Calculated properties

orthorhombic BaPbAl4O8 (Imm2) / a calculation of effective masses (r²SCAN on HSE06's structure, without spin-orbit coupling) / hole mass in the lightest direction: 4.99 mₑ / hole mass in the heaviest direction: 6.43 mₑ / holes' distance to the next band at their edge: 0.89 eV / electrons' least distance to the next band, among the states near their edge: 0.71 eV / holes' least distance to the next band, among the states near their edge: 0.60 eV
IBr2Cl (Pmma) / rev-vdW-DF2 / volume: 32.5 Å³/atom
half-Heusler ZrRhSb / r²SCAN+rVV10 / density: 8.48 g/cm³ / energy above competing phases: -296 meV/atom / cohesive energy: 6.00 eV/atom
trigonal TiAl7B4 (P-3m1) / r²SCAN / energy of formation: -0.21 eV/atom
orthorhombic VSbO5 (Cmcm) / r²SCAN (remark: without LO-TO splitting) / top optical phonon: 1039 cm-1
orthorhombic La2PdSn4 (Amm2) / r²SCAN / volume: 27.5 Å³/atom
rhombohedral Pt3Te2 (R-3m) / r²SCAN / root-mean-square Fermi velocity: 7.19 10⁵ m/s / mean plasma frequency within the layers in r2SCAN: 6.13 eV
trigonal Li3Sn3AsP2 (P31m) / r²SCAN / static permittivity: 20.0
Y2Co2I (P63/mmc) / r²SCAN+rVV10 / net moment: 0.00 μB/atom
rhombohedral CaSnSe2 (R-3m) / r²SCAN / mean electron mass: 0.27 m_e
cubic BaHgI2 (Fm-3m) / r²SCAN / electronic permittivity: 5.30
tetragonal Ca3Cu2O4Br2 (I4/mmm) / rev-vdW-DF2 / volume: 15.9 Å³/atom
CaIn2Te3I2 (P3m1) / r²SCAN+rVV10 / energy of formation: -0.93 eV/atom
sulvanite-type Cu3TaS4 (P-43m) / r²SCAN+rVV10 / static permittivity: 6.3
hexagonal ordered W0.5Mo0.5N2 (P-6m2) / r²SCAN / net moment: 0.00 μB/atom
monoclinic Na4BiGaO6 (C2) / HSE06 / calculated least direct gap: 3.41 eV / density: 5.46 g/cm³ / energy above competing phases: 22 meV/atom
LaAgPb (F-43m) / r²SCAN / volume: 29.2 Å³/atom
orthorhombic SbO(AsO4) (P2_12_12_1) / r²SCAN+rVV10 / volume: 14.0 Å³/atom; vs expt.: volume = 14.04 Å³/atom (diffraction)
rhombohedral LiWO3 (R3c) / PBEsol / volume: 10.4 Å³/atom
SrLa2Sc2O7 (I4/mmm) / r²SCAN / energy of formation: -3.65 eV/atom
monoclinic Tl3BS3 (P2_1/m) / r²SCAN+rVV10, averaged at 300 K / mean hole mass: 0.59 mₑ
tetragonal Cs2CrF6 (I4/mmm) / r²SCAN+rVV10 / volume: 19.1 Å³/atom; vs expt.: Cs2CrF6 (Fm-3m): volume = 20.40 Å³/atom (diffraction)
SrSbO2Br (Cmcm) / HSE06 / static permittivity: 11.7
cubic Li2PdGe (F-43m) / r²SCAN / phonon-limited resistivity at 300 K along the best direction in r2SCAN: 10.51 μΩ cm / ratio of the highest to the lowest resistivity by direction in r2SCAN: 1 / phonon-limited resistivity at 77 K by Ziman's formula in r2SCAN: 1.80 μΩ cm / rise of the phonon-limited resistivity with temperature at 300 K in r2SCAN: 0.37 % per K / Drude lifetime of the electrons at 300 K: 8.4 fs / plasma energy in r2SCAN: 7.46 eV
B2 ZrCu / r²SCAN / largest atomic moment: 0.41 μB / magnetisation: 0.26 T / size of the spin polarisation at Fermi level: 6 % / lead of parallel spins over the best other order: 13 meV per magnetic atom
Nd3AgSiSe7 (P63) / r²SCAN+rVV10 / static permittivity: 15.3
Al2VO4(PO4) (C2) / r²SCAN / volume: 16.2 Å³/atom
V5Al2H3 (R-3m) / r²SCAN / net moment: 0.00 μB/atom
cubic V6GaSi (Pm-3) / r²SCAN / calculated band gap: 0.00 eV
tetragonal Rb3AuGa8 (I-4m2) / r²SCAN / density: 5.68 g/cm³ / energy above competing phases: 7 meV/atom / cohesive energy: 2.61 eV/atom / states at Fermi level: 0.21 per eV per atom
trigonal CaIn2P2 (P-3m1) / r²SCAN / density: 4.37 g/cm³ / energy above competing phases: 68 meV/atom / cohesive energy: 3.44 eV/atom
tetragonal Pt3Al5Si (P4/nmm) / r²SCAN / energy of formation: -0.89 eV/atom